Simulation summary

Calculations on the (11-20) surface of KRhF6 in R-3m (3.8 Å film) with HSE yield a computed energy gap of 2.0 eV.
Calculations on the (11$\bar{2}$0) surface plane of InAg$_2$ScO$_4$ in #164 (film thickness 8.1 Å) with DFT-LDA yield a computed energy gap of 0.9 eV.
Calculations on the (010) surface plane of AlZn$_2$Rh$_3$ in #65 (film thickness 12.6 Å) with HSE yield a computed energy gap of 0.0 eV.
Calculations on HfTiSe4 in Pc with GGA-PBEsol yield a computed energy gap of 0.2 eV.
Calculations on a sheet of ordered Sn$_{0.5}$Ge$_{0.5}$Se$_2$ in #15 (thickness 1 layer) with HSE06+D3 yield a computed energy gap of 1.0 eV.
Calculations on the (100) surface plane of NiPdHf in #107 (film thickness 8.2 Å) with r²SCAN yield a computed energy gap of 0.0 eV.
Calculations on the (001) surface of Mg2GeO4 in Fddd (10.8 Å film) with vdW-DF2 yield a computed energy gap of 2.9 eV. Measurements on Mg2GeO4 (spinel, Fd-3m) find an optical gap of 5.1 eV (film, spectroscopic ellipsometry).
With GGA-PBEsol, we obtain for the (100) surface plane of Nb$_3$Si$_2$ in #127 (film thickness 13.4 Å) a computed energy gap of 0.0 eV.
With HSE03, we obtain for OsSbTe in #14 a computed energy gap of 1.3 eV.
Calculations on the (001) surface plane of Al$_2$Pd$_8$Hf in #71 (film thickness 18.2 Å) with HSEsol yield a computed energy gap of 0.0 eV.
Calculations on the (101) surface plane of ordered Ba$_{2.5}$Ca$_{0.5}$Mg$_2$ in #123 (film thickness 12.6 Å) with HSE yield a computed energy gap of 0.0 eV.
Calculations on a (100) film of Zn$_3$Au$_2$Sc$_2$ (roughly 9 angstroms thick, using the ordered phase's crystallographic axes, outermost gold atoms replaced by copper) with HSE yield a computed energy gap of 0.0 eV.
Calculations on the (10$\bar{1}$0) surface plane of AlCu$_2$Ba in #166 (film thickness 7.4 Å) with r²SCAN yield a computed energy gap of 0.0 eV.
With HSE, we obtain for VLi$_6$SbO$_8$ in #3 a computed energy gap of 3.9 eV.
Calculations on Zn$_3$Pd in #221 with HSE yield a computed energy gap of 0.0 eV.
Calculations on a sheet of lanthanum iodide (LaI$_3$) in #63 (thickness 1 layer) with HSE06+D3(BJ) yield a computed energy gap of 3.1 eV. When bulk LaI3 (Cmcm) is measured, the band gap is 3.3 eV.
With sX-LDA, we obtain for Pd$_2$Ba$_4$TeS in #74 a computed energy gap of 0.4 eV.
With HSEsol, we obtain for a sheet of ordered PtS$_{0.5}$Se$_{1.5}$ in #8 (thickness of 2 layers) a computed energy gap of 1.0 eV.
Calculations on the (110) surface plane of AlCoRh$_2$ in #225 (film thickness 8.3 Å) with GGA-PBEsol yield a computed energy gap of 0.0 eV.
With GGA-PBEsol, we obtain for the (110) surface of HfCrRuAl in F-43m (11.0 Å film) a computed energy gap of 0.0 eV.
With HSEsol, we obtain for the (100) surface plane of Co$_2$LaAsN in #63 (film thickness 7.5 Å) a computed energy gap of 0.0 eV. Experimentally, bulk Co2LaAsN (Cmcm) has a band gap of 0 eV (metallic, no gap).
With mBEEF, we obtain for the (100) surface of Y3AsS2 in Immm (5.9 Å film) a computed energy gap of 0.0 eV.
Calculations on the (010) surface plane of iron(II) tantalate (FeTa$_2$O$_6$) in #12 (film thickness 3.8 Å) with GGA-PBEsol (remark: doubtful: the gap is so narrow that the bands may be crossed or inverted) yield a computed energy gap of 0.0 eV.
With PBEsol+DMFT, we obtain for the (10$\bar{1}$0) surface plane of Fe$_3$CrSb$_4$ in #164 (film thickness 3.4 Å) a computed energy gap of 0.0 eV.
Calculations on Ag$_2$SrGeS$_4$ in #23 with HSE yield a computed energy gap of 1.4 eV. As measured, Ag2SrGeS4 (tetragonal) has a band gap of 1.73 eV.
With r²SCAN, we obtain for the (10$\bar{1}$0) surface plane of SnCo$_3$Ta$_2$ in #194 (film thickness 4.3 Å) a computed energy gap of 0.0 eV.
Calculations on Al$_5$ScN$_6$ in #157 with HSE yield a computed energy gap of 5.2 eV.
With HSE12s, we obtain for the (100) surface plane of YTe$_2$ in #129 (film thickness 19.7 Å) a computed energy gap of 0.0 eV.
With BLYP, we obtain for the (010) surface plane of MnTiSb in #62 (film thickness 7.6 Å) (remark: doubtful) a computed energy gap of 0.0 eV.
Calculations on a (110) film of InZnPt (around 11 angstroms thick, outermost indium swapped out for tin) with MS0 yield a computed energy gap of 0.0 eV.
Calculations on the (110) surface plane of Co$_2$VMg in #123 (film thickness 6.1 Å) with PBEsol+DMFT yield a computed energy gap of 0.0 eV.
Calculations on H$_6$SeSBr$_2$ in #160 with rev-vdW-DF2 (remark: doubtful: it relaxed to a cell whose proportions differ from the given one's by over 8%) yield a computed energy gap of 4.2 eV.